Crystal	Symmetry	Case	expt.	Method	Result
ReMoS2Te2	Imm2	-	-	r²SCAN	lattice constant a 7.036 Å; lattice constant b 7.364 Å; lattice constant c 10.28 Å
CrTiP	P-62m	Mn at the Cr position (Mn_Cr), 1/9 substitution	-	r²SCAN	lattice constant a 6.368 Å; lattice constant c 3.228 Å; mean distance from the doped site to its 12 nearest neighbours 2.624 Å; change in volume per atom -0.413 %
MoWTaS6	Cm	-	-	rev-vdW-DF2	lattice constant a 12.21 Å; lattice constant b 3.232 Å; lattice constant c 9.596 Å
SnGe2	P3m1	-	-	r²SCAN	lattice constant a 4.234 Å; lattice constant c 10.38 Å
IrWO4	Cmmm	-	-	LDA	lattice constant a 6.497 Å; lattice constant b 6.639 Å; lattice constant c 3.006 Å; density 11.27 g/cm³; mean distance to the nearest neighbour 1.959 Å; shortest distance between two atoms 1.923 Å
zirconium(IV) telluride (ZrTe2)	P-3m1	-	a = 3.95, c = 6.63 Å (octahedral, metal-rich sample)	PBE+D3(BJ)	lattice constant a 3.877 Å; lattice constant c 6.539 Å
TaMoSSe3	P3m1	-	-	PBE+D3(BJ)	lattice constant a 3.320 Å; lattice constant c 12.51 Å
Hg4SeTe3	Fmm2	-	-	GGA-PBEsol	lattice constant a 9.096 Å; lattice constant b 9.098 Å; lattice constant c 12.82 Å; density 7.917 g/cm³; mean distance to the nearest neighbour 2.733 Å; mean distance from Se to its 4 nearest neighbours 2.685 Å
Ti2LaKO6	I-42m	-	-	GGA-PBEsol	lattice constant a 5.458 Å; lattice constant c 7.837 Å; density 5.259 g/cm³; mean distance to the nearest neighbour 2.076 Å; shortest distance between two atoms 1.952 Å
rhombohedral elemental antimony	-	-	a = 4.3, c = 11.24 Å (A7, hexagonal axes), density 6.69 g/cm³ (hexagonal, 293 K)	LDA	lattice constant a 4.309 Å; lattice constant c 10.98 Å; density 6.873 g/cm³; mean distance to the nearest neighbour 2.917 Å; mean distance from Sb to its 6 nearest neighbours 3.098 Å
vanadium(IV) oxide (VO2)	-	(100) film, thickness ≈ 11 Å	-	GGA-PBEsol	lattice constant a 2.816 Å; lattice constant b 4.554 Å; mean distance to the nearest neighbour 1.844 Å; height between the outermost atoms 11.00 Å
ZrO2	Pca21	-	a = 5.26, b = 5.068, c = 5.077 Å (diffraction, on the paper's own axes); ZrO2 (monoclinic, P21/c): density 5.7 g/cm³	GGA-PBE	lattice constant a 5.324 Å; lattice constant b 5.102 Å; lattice constant c 5.130 Å; density 5.873 g/cm³; mean distance to the nearest neighbour 2.077 Å; shortest distance between two atoms 2.047 Å
tetragonal silicon(IV) sulfide	-	-	a = 5.42, c = 8.718 Å (X-ray diffraction); SiS2 (Ibam): density 2020 kg/m³ (298 K)	GGA-PBEsol	lattice constant a 5.502 Å; lattice constant c 8.605 Å; density 2.351 g/cm³; mean distance to the nearest neighbour 2.141 Å; shortest distance between two atoms 2.141 Å
SnHfO4	I41/amd	-	-	GGA-PBE	lattice constant a 6.828 Å; lattice constant c 6.870 Å
InScN2	R-3m	O at the N position (O_N), 1/14 substitution	-	GGA-PBEsol	lattice constant a 3.245 Å; lattice constant c 15.67 Å; mean distance from the doped site to its 6 nearest neighbours 2.338 Å; change in volume per atom 0.232 %
Ti2CaSrO6	I-42m	-	-	GGA-PBEsol	lattice constant a 5.405 Å; lattice constant c 7.805 Å; density 4.652 g/cm³; mean distance to the nearest neighbour 2.057 Å; shortest distance between two atoms 1.948 Å